First-principles data

LDA gives perovskite LaLuO$_{3}$ a V/N of 13.8 Å3/atom.
PET-OMAD-S (machine-learned potential) predicts that Ba2ZrTiO6 [P4/mmm] (-1% biaxial strain in the (110) plane) has a V/N of 13.4 Å3/atom.
MACE-MPA-0 (machine-learned potential) gives HfNb$_{3}$O$_{8}$ [Immm] (under biaxial strain of -1% in the (001) plane) a V/N of 12.2 Å3/atom.
PBEsol gives SrVAs$_{2}$ [P2$_{1}$/c] a V/N of 26.2 Å3/atom.
GFN1-xTB (tight binding) gives β-Si3N4 [P63/m] a V/N of 11.3 Å3/atom. Measurements on Si3N4 (P63/m) find a volume of 10.40 Å³/atom (295 K, diffraction).
MACE-MPA-0 (machine-learned potential) predicts that In$_{2}$GaAlO$_{6}$ [P$\bar{6}$m2] (under biaxial strain of +1% in the (0001) plane) has a V/N of 11.8 Å3/atom.
PET-OMat-S (machine-learned potential) predicts that KNbO$_{2}$S [P4mm] has a V/N of 19.2 Å3/atom.
MACE-MPA-0 (machine-learned potential) predicts that Pt7Ni [P2/m] (-2% biaxial strain in the (001) plane) has a V/N of 14.9 Å3/atom.